| crystal | symmetry | system | expt. | theory | remark | net moment [μB per atom] |
|---|---|---|---|---|---|---|
| cubic Co₄IrZr | F4̄3m, no. 216 | - | - | HISS | - | 1.18 |
| tetragonal Ni₁₂Pd₃Mn | P4/mmm, no. 123 | - | - | optB88-vdW | - | 0.74 |
| monoclinic Fe₂Cu₂TeO₆ | C2/m, no. 12 | - | - | GGA-PBEsol | - | 0.73 |
| hexagonal PtFeSi | P6₃/mmc, no. 194 | - | - | mBEEF | - | 0.92 |
| cubic GaCr | Pm3̄m, no. 221 | ε = +1.6% along [111], all other strain components zero | - | r²SCAN | - | 0.00 |
| Heusler AlCo₂Ta | - | +2% isotropic strain within the (110) plane | unstrained AlCo2Ta (Fm-3m): saturation moment per atom 0.375 μB | GGA-PBEsol | - | 0.49 |
| orthorhombic Ga₂Al₂Co₂Mn | F222, no. 22 | - | - | DFT-LDA | - | 0.19 |
| cubic AlFeOsTi | F4̄3m, no. 216 | - | - | GGA-PBEsol | - | 0.20 |
| CrCo5 | P4/mmm | - | - | optB88-vdW | - | 0.94 |
| orthorhombic Co₃Si | Cmcm, no. 63 | - | - | GGA-PBEsol | - | 0.73 |
| tetragonal MnAgSi | P4/nmm, no. 129 | - | - | rVV10 | - | 0.67 |
| trigonal Sn₂Co₄Ru₃ | P3̄m1, no. 164 | - | - | HSE | not the ground state; doubtful: this method may have relaxed the cell to another structure than the given one | 1.20 |
| CsUZrTe5 | Pmma | +1.5% shear strain between [001] and [010] | - | TM | doubtful | 0.23 |
| cubic MgCoMn₂ | F4̄3m, no. 216 | - | - | GGA-PBEsol | not the ground state | 1.77 |
| tetragonal CrMn₈ | I4/mmm, no. 139 | - | - | PBEsol+SOC | - | 0.56 |
| cubic MoBr₃ | Pm3̄m, no. 221 | - | - | GGA-PBEsol | not the ground state; doubtful | 0.72 |
| trigonal Ni₂NdMgP₂ | P3̄m1, no. 164 | - | - | PBEsol+U | - | 0.52 |
| orthorhombic CoCu₂O₃ | Pmmn, no. 59 | - | - | r²SCAN | - | 0.27 |
| tetragonal NiRu₂Mo | P4/mmm, no. 123 | with the lattice vectors of NbRu₂Ni | - | r²SCAN | - | 0.00 |
| cubic NiCsF₃ | Pm3̄m, no. 221 | - | NiCsF3 (phase not stated): saturation moment per atom 0.12 μB (4.2 K, not the form ordering near 2.7 K) | r²SCAN | not the ground state | 0.40 |
| Ca2Co3Au | R-3m | - | - | HSE | - | 0.74 |
| μ-Co₇Nb₆ | - | uniaxially strained by +2% along [0001] | - | GGA-PBEsol | doubtful | 0.00 |
| orthorhombic CoPt₂Si | Fmmm, no. 69 | - | - | v2-sregTM | - | 0.36 |
| Mn3Pt2Fe3 | R-3m | at 4.5 GPa | - | r²SCAN | not the ground state | 2.56 |